DFT results

According to r2SCAN, Fe3Pd13 in P4/mmm has a net magnetic moment of 0.9 μB per atom. According to r2SCAN, against HSE06's band edges, the Ge$_\text{i}$ defect in monoclinic Cu$_{2}$CdSnSe$_{2}$S$_{2}$ in #5 has a defect's donor level, below the conduction-band bottom of 0.26 eV and a defect's deepest level, from the nearer band edge of 0.26 eV. At the r2SCAN level, rhombohedral Tl$_{2}$Nb$_{3}$S$_{6}$ in #155 shows a density of 6.05 g/cm³, an energy above competing phases of -4 meV/atom, a cohesive energy of 4.90 eV/atom and a states at Fermi level of 0.27 per eV per atom. At the r2SCAN+rVV10 level, rhombohedral AgAu in #166 shows a net magnetic moment of 0.0 μB per atom. According to DD-r2SCANH with spin-orbit coupling, MgBeSe2 in I-42d has an excess of the least direct gap over the band gap by DD-r2SCANH of 0.00 eV. According to r2SCAN, the tetragonal Pd$_{5}$TlS (111) surface in #123 has a surface energy of 1.0 J/m². At the r2SCAN+U+rVV10 level, monoclinic Ca$_{2}$Fe$_{7}$O$_{11}$ in #12 shows a density of 5.09 g/cm³ and an energy above competing phases of 11 meV/atom. According to r2SCAN, orthorhombic La$_{3}$Cu$_{9}$Al$_{2}$ in #71 has a shear modulus of 30 GPa and a Young's modulus of 79 GPa. At the r2SCAN level, triclinic Sc$_{7}$NbMo$_{12}$O$_{48}$ in #1 (remark: the magnetic order is undecided) shows a largest atomic moment of 0.54 μB and a magnetisation of 0.02 T. At the r2SCAN level, BeGeAs2 in I-42d shows a density of 4.86 g/cm³, an energy above competing phases of -66 meV/atom and a cohesive energy of 3.60 eV/atom. At the HSE06 level, orthorhombic TaSbO$_{4}$ in #52 shows a calculated least direct gap of 4.19 eV and a calculated band gap with spin-orbit coupling of 4.13 eV. As measured, TaSbO4 (phase not stated) has a band gap of 3.7 eV (powder). As measured, TaSbO4 (Pna21) has a band gap of 3.7 eV (powder, diffuse reflectance). According to r2SCAN, hexagonal Y$_{8}$Si$_{11}$ in #187 has a shear modulus of 16 GPa and a Young's modulus of 45 GPa. At the r2SCAN+rVV10 level, the monoclinic Na$_{2}$HgSiTe$_{4}$ (121) surface in #5 (remark: perhaps lowered by a distortion) shows a surface energy of 0.3 J/m². At the Boltzmann equation in r2SCAN level, monoclinic Y$_{5}$GaSe$_{5}$ in #12 (temperature: 300) (remark: without scattering by electrons; metallic, and in good metals electrons carry most of the heat; the lattice part leaves out scattering by electrons, so may be too high) shows a mean lattice thermal conductivity at 300 K by the Boltzmann equation in r2SCAN of 7.15 W/(m K), a lattice thermal conductivity in its worst direction at 300 K by the Boltzmann equation in r2SCAN of 5.78 W/(m K) and a ratio of the best direction's lattice thermal conductivity to the worst's at 300 K by the Boltzmann equation in r2SCAN of 1.60. According to r2SCAN+rVV10, high-pressure monoclinic niobium trisulfide has a net magnetic moment of 0.0 μB per atom. According to the study of a defect in HSE06 (with r2SCAN's lattice and size correction), the Se$_\text{As}$ defect in orthorhombic CuAsSe in #60 has a defect's donor level by HSE06, below the conduction-band bottom of 0.63 eV, a defect's acceptor level by HSE06, above the valence-band top of 0.57 eV and a defect's deepest level by HSE06, from the nearer band edge of 0.08 eV.